Crystal  Symmetry  Case  Theory  Remark  Result  experiment
barium nickel chloride BaNi2Cl6  Pbcn  -  r2SCAN+U  -  density 3.64 g/cm³; energy above competing phases 97 meV/atom  -
TeS2  C2  ISPIN = 1  r2SCAN+rVV10  -  volume 27.0 Å³ per atom  -
titanium telluride Ti4Te5  P-1  ISPIN = 1  r2SCAN+rVV10  -  volume 23.5 Å³ per atom  -
Cu4SnO4  P42/nmc  -  r2SCAN+rVV10  -  volume 17.6 Å³ per atom  -
C-type La2O3  -  -  r2SCAN meta-GGA  -  bulk modulus 119 GPa  La2O3 (P-3m1): bulk modulus 102 GPa (powder, high-pressure X-ray diffraction)
lead tin oxide Pb2SnO4  Pbam  -  r2SCAN+rVV10  -  formation energy -1.58 eV per atom  -
In13P11S3  P3  -  r2SCAN+rVV10  -  volume 25.7 Å³ per atom  -
intermetallic Li3In3Bi2  R-3m  -  r2SCAN meta-GGA  -  net magnetic moment 0.00 μB per atom  -
Co2O(SO4)  C2/m  -  a test of r2SCAN's magnetic order (no splitting calculated)  -  mean altermagnetic splitting in HSE06 0.000 eV  -
intermetallic Fe3GaSn2  P6/mmm  -  r2SCAN meta-GGA  not an altermagnet  spin polarisation of a current along its best direction 0.00 %; largest altermagnetic splitting 0.00 eV; mean altermagnetic splitting 0.000 eV  -
L10 NiPd  -  double counting: fixed, bands: pbesol, kelvin: 600  PBEsol+DMFT at 600 K with a fixed double counting, paramagnetic  -  paramagnet's gap by DMFT 0.0 eV; mass enhancement by DMFT 2.13; electronic heat capacity coefficient γ by DMFT, per formula unit 29.2 mJ/(mol K²); paramagnet's largest lasting local moment along one axis by DMFT 0.51 μB; largest instantaneous local moment along one axis by DMFT 1.06 μB  -
magnesium manganese tantalum selenide MgMnTa2Se6  P1  -  r2SCAN+rVV10  the magnetic order is undecided  net magnetic moment 0.19 μB per atom  -
Te2S6  P21/c  -  r2SCAN+rVV10  -  density 3.26 g/cm³; energy above competing phases 54 meV/atom; cohesive energy 2.88 eV/atom  -
CoAgGe  I4/mmm  -  r2SCAN meta-GGA  the magnetic order is undecided  largest atomic moment 1.51 μB; magnetisation 0.00 T; size of the spin polarisation at Fermi level 0.00 %; lead of parallel spins over the best other order -2 meV per magnetic atom  -
CdOI2  P-1  -  r2SCAN+rVV10  -  volume 28.5 Å³ per atom  -
CaGaSb2  P21/c  -  r2SCAN meta-GGA  -  formation energy -0.47 eV per atom  -
Nb2MoO6  Pna21  -  r2SCAN meta-GGA  -  net magnetic moment 0.00 μB per atom  -
CuBO2  I-42d  -  HSE06 hybrid DFT  -  theoretical band gap 2.90 eV  -
titanium manganese carbide Ti3MnC2  P63/mmc  double counting: fixed, bands: r2scan, kelvin: 600  r2SCAN+DMFT at 600 K with a fixed double counting, paramagnetic  -  paramagnet's gap by DMFT 0.0 eV; instantaneous local moment by DMFT 3.46 μB  -
calcium iron tantalum nitride Ca2Fe2TaN5  R-3m  -  r2SCAN meta-GGA  -  formation energy -0.72 eV per atom  -
NaFeO3  Cmcm  -  r2SCAN meta-GGA  -  formation energy -1.43 eV per atom  -
Mn3SiB  P-6m2  -  r2SCAN meta-GGA  -  formation energy -0.02 eV per atom  -
indium niobium sulfide In3NbS6  Imm2  -  r2SCAN+rVV10  -  theoretical band gap 0.00 eV  -
Ba3Mn2Cu4As2Te4(105) surface  I4/mmm  -  r2SCAN+rVV10  -  surface energy 0.63 J/m²  -